First-principles data

With ωB97X-D3(BJ), we obtain for gaseous BCl2(AsH3)⁺ (singlet, cation of: (arsine)dichloroboron) a B–Cl interatomic distance (central atom to ligand) of 1.700 Å, a boron–arsenic distance of 2.070 Å, an As–B–Cl interatomic angle of 116 degrees and a θ(Cl–B–Cl) of 128 degrees.

With r2SCAN meta-GGA, we obtain for Heusler LuNi₂Sn a cell parameter a of 6.342 Å. As measured, it has a = 6.345 Å (diffraction).

Calculations on an ordered monolayer of the thiol C10H5F17S (R-SH → RS* + H*, R = 1H,1H,2H,2H-perfluorodecyl, H* on a surface anion) on bare monoclinic ZrO2(-111) (2.25 molecules per nm², 1 per cell) with optB88-vdW on rev-vdW-DF2 geometries (remark: not checked against measurements) yield an energy change per molecule on reaction of the gas with the uncoated surface (negative if energy is released) of -2.49 eV.

With RPBE ΔSCF on r2SCAN+rVV10 geometries, we obtain for an I atom (bonded to Hf, and to Ti of the surface; one of 4 alike) of intact adsorbed HfI4 on clean C54-TiSi₂(001) slab (surface coverage 0.64 nm⁻²) (remark: its lab check passed, but had no case like this; the thin slab distorts; the surface is metastable, as it has a lower form) an I 3d5/2 core-level binding energy relative to EF (calibrated against one experimental peak) of 619.77 eV.

With PBE0-D3(BJ), we obtain for gaseous [Ca(OiPr)2]2 a permanent dipole moment of 8.73 D, a HOMO energy level of -5.73 eV, a theoretical ε_LUMO − ε_HOMO of 4.36 eV, a ZPVE of 1022.8 kJ mol⁻¹, a S⦵(298 K) of 738 J/(mol K) and a harmonic wavenumber of the most intense infrared absorption of 1191 cm⁻¹.

Calculations on an extra Mo atom in hydrogenated amorphous silicon, with 10% H (charge 0, mean over cells' lowest sites) with HSE06 on r2SCAN geometries (remark: not checked against measurements; a learned potential made the glass; the glass settled further in some cells) yield a solution energy relative to a free molybdenum atom of -4.84 eV.

Calculations on the gas-phase reaction HfCp2Me2 + H2O → HfCp2Me(OH) + CH4 with PBE0-D3(BJ) (remark: not checked against measurements; the barrier from the reactants' complex may be much higher) yield a single-step enthalpy barrier at 298 K from separated reactants of 33.2 kJ mol⁻¹ and an activation entropy at 298 K and 1 bar for a single step, relative to separated reactants of -168 J/(mol K).

Calculations on interstitial F next to interstitial H in monoclinic HfO2 [P21/c] (charge +1, spin 1/2, about C1 symmetry, nucleus: Hf with 7 O at 2.05 to 2.32 Å and 1 F at 2.22 Å, 2.21 Å from the atom with the most spin) with HSE06 hybrid DFT (remark: the isotropic part lacks core polarization) yield a Hf-177 isotropic HFCC of -8.69 MHz and a ¹⁷⁷Hf anisotropic hyperfine parameter b (A∥ = a + 2b) of 0.95 MHz.

Calculations on a C atom (in C14H17Ru; bonded to H, 2 C and Ru, and to 2 Ru of the surface) of the adsorbed product of the step Ru(EtCp)2 → C14H17Ru* + H* (Ru(EtCp)2 dissociates at a C-H bond of an ethyl's CH3) on adsorbate-free Ru(0001) (surface coverage 0.99 nm⁻²) with RPBE ΔSCF on r2SCAN+rVV10 geometries (remark: not checked against measurements; the product may have lower forms) yield a C 1s XPS chemical shift vs. C bonded to H, 2 C and Ru in the free Ru(EtCp)2 molecule (non-hydrogen neighbours at 1.43, 1.43 and 2.18 Å), after addition of the work function of the adsorbate-free surface of 0.59 eV.

With HSE06-D3(BJ)//r2SCAN+rVV10, we obtain for the etch step (*N)2(*NH)Si(NH2) + HF(g) → (*N)(*NH)SiF(NH2) + *NH (HF breaking the Si-N back bond (to *N), with a neighbouring group of the surface as the proton's relay) on β-Si₃N₄(0001) passivated by 6.0 NH₂ and 6.0 NH per nm² (A = 1.50 nm² per surface cell) (remark: r2SCAN+rVV10 missed its lab check on barriers) an activation energy Ea, referenced to the adsorbed state of 2.09 eV and a transition state energy with respect to the separated reactants of 1.38 eV.

With optB88-vdW//rev-vdW-DF2, we obtain for RhCp(CO)2 adsorbed on Al/Rh-terminated RhAl(110) (remark: the same calculation in rev-vdW-DF2 missed its lab check on binding energies) a harmonic ΔG_ads at 200 °C, 10 Pa of -1.14 eV, a harmonic ΔG_ads at 300 °C, 10 Pa of -0.85 eV and a harmonic ΔG_ads at 400 °C, 10 Pa of -0.56 eV.

Calculations on an O atom (bonded to 3 Zn at 1.90 to 1.94 Å) (the higher in coupling of 2 such) in a-GaZnO (Ga:Zn = 1:5) (quenched sample no. 1, free of defects) with r2SCAN meta-GGA (remark: such values missed their lab check; a learned potential made the glass) yield an electric quadrupole coupling constant C_Q of the O-17 nucleus of 4.53 MHz and a ηQ of 0.62.